{"compound": "Cs2NaYbCl6", "space_group": "#225", "method": "DSH", "remark": "4f levels left out", "computed band gap E_g [eV]": 8.72, "lab value": "Cs2NaYbCl6 (Fm-3m): optical gap = 4.12 eV (nanostructure, UV-vis absorption)"}
{"compound": "Pb6S2SeTe3", "space_group": "#47", "system": "+0.75% biaxial strain in the (001) plane", "method": "DFT-HSE06", "computed band gap E_g [eV]": 0.39}
{"compound": "C6H8Al2O4", "space_group": "P-1", "system": "at 6 GPa", "method": "LC-ωPBE", "computed band gap E_g [eV]": 8.62}
{"compound": "TiZr2S5Se", "space_group": "#8", "system": "-1.5% biaxial strain in the (001) plane", "method": "HSE06+D3(BJ)", "computed band gap E_g [eV]": 1.07}
{"compound": "CaCuO2", "space_group": "#65", "system": "at 12 GPa", "method": "DFT-PBEsol", "computed band gap E_g [eV]": 0.00, "lab value": "CaCuO2 (P4/mmm) at ambient pressure: band gap = 1.5 eV"}
{"compound": "FePt2Ga", "space_group": "I4/mmm", "system": "+2% uniaxial strain along [001]", "method": "PBEsol+DMFT", "computed band gap E_g [eV]": 0.00}
{"compound": "ZrTaSnSe6", "space_group": "#8", "system": "on the lattice of ZrTaSnS6", "method": "DFT-HSE06", "computed band gap E_g [eV]": 0.00}
{"compound": "ordered CdSe0.5Te0.5", "space_group": "#156", "method": "DFT-HSE06", "computed band gap E_g [eV]": 1.04}
{"compound": "Mg2InSbO6", "space_group": "R3", "method": "revTPSS", "computed band gap E_g [eV]": 2.53}
{"compound": "SbInF6", "space_group": "R-3", "system": "-2.25% biaxial strain in the (0001) plane", "method": "DFT-r2SCAN", "computed band gap E_g [eV]": 3.59}
{"compound": "orthorhombic-I hafnium oxide", "space_group": "#61", "method": "DFT-HSE06", "computed band gap E_g [eV]": 6.01, "lab value": "HfO2 (phase not stated): band gap = 5.6 eV"}
{"compound": "CaCr2O5", "space_group": "P21/m", "system": "on the lattice of SrCr2O5", "method": "DFT-HSE06", "remark": "doubtful", "computed band gap E_g [eV]": 2.26}
{"compound": "Li2CdGeSe3Te", "space_group": "#8", "method": "DFT-HSE06", "computed band gap E_g [eV]": 1.97}
{"compound": "FeCo2Sn", "space_group": "P4/mmm", "method": "DFT-r2SCAN", "computed band gap E_g [eV]": 0.00}
{"compound": "TiPdGe", "space_group": "#189", "system": "+2% uniaxial strain along [1-100]", "method": "DFT-PBEsol", "computed band gap E_g [eV]": 0.00}
{"compound": "InSCl", "space_group": "#160", "method": "HSE06+D3", "computed band gap E_g [eV]": 3.20}
{"compound": "gamma-titanium aluminide", "space_group": "#123", "system": "-1% uniaxial strain along [001]", "method": "TPSS", "computed band gap E_g [eV]": 0.00, "lab value": "unstrained TiAl (phase not stated): band gap = 0 eV (metallic, no gap)"}
{"compound": "TaW3S3Se5", "space_group": "P3m1", "method": "TASK", "computed band gap E_g [eV]": 0.00}
{"compound": "ordered Mg0.2Cd0.8S0.6Te0.1Se0.3", "space_group": "#6", "system": "at 4 GPa", "method": "GLLB-SC", "computed band gap E_g [eV]": 1.93}
{"compound": "Ga2Te5", "space_group": "Cmc21", "method": "DFT-HSE06", "computed band gap E_g [eV]": 1.25, "lab value": "Ga2Te5 (I4/m): smallest direct gap = 1.36 eV (film, optical absorption corrected for scattering)"}
{"compound": "Pt2Ag5Au5", "space_group": "#47", "system": "+2% uniaxial strain along [010], other dimensions held", "method": "vdW-DF-C09", "computed band gap E_g [eV]": 0.00}
{"compound": "CaSnCd2O4", "space_group": "Pmm2", "method": "DFT (LDA)", "computed band gap E_g [eV]": 1.04}
{"compound": "ordered Mg0.5Cd0.5Se", "space_group": "#156", "system": "on the lattice of MgZnSe2", "method": "PBE0@PBE", "computed band gap E_g [eV]": 3.28}
{"compound": "C5H4O3", "space_group": "#14", "method": "DD-PBE0", "computed band gap E_g [eV]": 6.57}
{"compound": "Mg3S2Se", "space_group": "#186", "system": "at 2 GPa", "method": "DFT-HSE06", "computed band gap E_g [eV]": 4.09}
{"compound": "BePb3S2Se2", "space_group": "#160", "method": "PBE0", "computed band gap E_g [eV]": 2.06}
{"compound": "ordered GaP0.2As0.8", "space_group": "#44", "system": "-1.5% biaxial strain in the (001) plane", "method": "HSE06@PBE", "computed band gap E_g [eV]": 1.59, "lab value": "unstrained GaP0.2As0.8 (alloy, F-43m): band gap = 1.62 eV (300 K)"}
{"compound": "C12H24MnN6O2S4", "space_group": "#14", "method": "LDA+U", "computed band gap E_g [eV]": 3.50}
{"compound": "ordered AgAlS0.5Te1.5", "space_group": "#1", "system": "P1 order with 50% unlike pairs", "method": "vdW-DF3-opt1", "computed band gap E_g [eV]": 1.14}
{"compound": "Y3AuZn2Al3", "space_group": "#189", "system": "on the lattice of Y3NiZn2Al3", "method": "DFT-PBEsol", "computed band gap E_g [eV]": 0.00}
{"compound": "Nb3MoAl4", "space_group": "#25", "method": "vdW-DF2", "computed band gap E_g [eV]": 0.00}
{"compound": "arsenic triselenide", "space_group": "#12", "system": "-2% uniaxial strain along [010]", "method": "optB88-vdW", "computed band gap E_g [eV]": 0.64, "lab value": "unstrained As2Se3 (amorphous): optical gap = 1.76 eV (Tauc plot)"}